First-principles data

When ZnCo2O4 (space group Fd-3m) (on the r2SCAN+U structure) is calculated with mBJ, the calculated smallest direct band-gap energy E<sub>g</sub>,dir is 3.83 eV. When ZnCo2O4 (Fd-3m) is measured, the band gap is 1.3 eV (film, x-ray photoemission and absorption with optical spectroscopy).
We ran SCAN on Mo<sub>2</sub>N (space group I4<sub>1</sub>/amd, No. 141) and found that its elastic stiffness c33 is 452 GPa, its elastic stiffness c44 is 47.0 GPa and its elastic stiffness c66 is 166 GPa.
We ran rVV10 on NiAs-type PtSn (space group P6<sub>3</sub>/mmc, No. 194) and found that its lattice parameter along the a axis is 4.226 Å and its unit-cell parameter c is 5.583 Å. As measured, it has a = 4.111, c = 5.446 Å (niggliite).
We ran PBE+D3 on W18O49 (space group P2/m) and found that its magnetization M is 0.00 μB/atom.
When Ba2Cu3O4Cl2 (space group I4/mmm) is calculated with rVV10, the atomic volume is 19.6 Å^3/atom. Experimentally, it has a volume of 19.10 Å³/atom (diffraction).
When wolframite-type NiWO<sub>4</sub> is calculated with RPBE (remark: the highest of several in any direction), the ω<sub>LO</sub>(Γ) is 812 cm-1.
When Ba2ZnWO6 (space group Fm-3m) is calculated with HSEsol, the E<sub>f</sub> is -2.60 eV/atom.
When Cs<sub>2</sub>HgSe<sub>2</sub> (space group Pbam, No. 55) is calculated with GGA-PBEsol, the atomic volume is 39.7 Å^3/atom. Experiment gives it a volume of 39.83 Å³/atom (100 K, diffraction).
We ran LAK on Zr2InC MAX phase (space group P63/mmc) and found that its bulk modulus is 119 GPa. In the lab, Zr2InC (P63/mmc) shows a bulk modulus of 127 GPa (MAX phase).
When hexagonal La<sub>2</sub>O<sub>2</sub>S (structure from r2SCAN relaxation) is calculated with CAM-B3LYP, the calculated band-gap energy is 7.06 eV.
When rock-salt CrN (space group Fm-3m, No. 225) is calculated with r²SCAN, the TO phonon frequency at Γ is 382 cm-1.
We ran GGA-PBEsol on L10 FePt and found that its unit-cell parameter c is 3.627 Å. As measured, FePt (P4/mmm) has a = 2.719, c = 3.722 Å (ordered FePt, small tetragonal cell).
When CsYTe<sub>3</sub>O<sub>8</sub> (space group R-3, No. 148) is calculated with HSEsol, the atomic volume is 16.8 Å^3/atom. In the lab, it shows a volume of 17.48 Å³/atom (298 K, diffraction).
We ran r2SCAN0 on BeAl6O10 (space group P21/c) and found that its atomic volume is 8.5 Å^3/atom.
We ran vdW-DF-cx on KSbSe<sub>2</sub> (space group P-1, No. 2) and found that its lattice parameter along the a axis is 6.427 Å, its lattice constant b is 6.390 Å, its unit-cell parameter c is 12.463 Å, its α is 99.33 deg, its unit-cell angle β is 99.98 deg and its interaxial angle gamma is 102.94 deg.
We ran LAK on diamond cubic Si (space group Fd-3m) and found that its modulus of elasticity in shear (isotropic) is 75.1 GPa, its tensile modulus (isotropic) is 179 GPa, its polycrystalline Poisson's ratio ν is 0.192, its elastic stiffness c11 is 175 GPa, its elastic stiffness c12 is 58.0 GPa and its elastic stiffness c13 is 58.0 GPa. In the lab, it shows a shear modulus of 66.2 GPa, a Young's modulus of 179 GPa (diamond cubic, 298 K), a Poisson's ratio of 0.279, a C11 of 165 GPa (cubic, single crystal, 298 K), a C12 of 65 GPa (298 K) and a C13 of 67.4 GPa (single crystal, sample axes, axes 1 and 2 not cube axes, laser ultrasonics group velocity).
When ErVO<sub>4</sub> (space group I4<sub>1</sub>/amd, No. 141) is calculated with HSEsol, the atomic volume is 12.6 Å^3/atom. In experiments on ErVO4 (I41/amd), the volume is 13.17 Å³/atom (diffraction).
We ran PBE+D3 on LiSrAlF<sub>6</sub> (space group P-31c, No. 163) and found that its bulk modulus is 62 GPa.
We ran r²SCAN on PbFe12O19 (space group P63/mmc) and found that its atomic volume is 10.7 Å^3/atom. Measurements on it find a volume of 10.44 Å³/atom (diffraction).
We ran rev-vdW-DF2 on marcasite-type OsP2 (space group Pnnm) and found that its E<sub>f</sub> is -0.54 eV/atom. As measured, it has a formation enthalpy of -33 kcal/mol (298 K).
When RbH<sub>2</sub>PO<sub>4</sub> (space group I-42d, No. 122) is calculated with r2SCAN+D4, the E<sub>f</sub> is -1.97 eV/atom. In the lab, it shows a formation enthalpy of -1569.7 kJ/mol (298 K).
When zinc-blende CdSe (space group F-43m, No. 216) is calculated with LDA, the bulk modulus is 58 GPa. In experiments on CdSe (wurtzite, P63mc), the bulk modulus is 53 GPa.
We ran GGA-PBE on CsCl-type TmCd (space group Pm-3m) and found that its lattice parameter along the a axis is 3.697 Å. Experimentally, TmCd (Pm-3m) has a = 3.66 Å.
We ran revTPSS on CuCd(SeO<sub>3</sub>)<sub>2</sub> (space group P2<sub>1</sub>/c, No. 14) and found that its lattice parameter along the a axis is 7.524 Å, its lattice constant b is 10.617 Å, its unit-cell parameter c is 7.268 Å and its unit-cell angle β is 93.67 deg.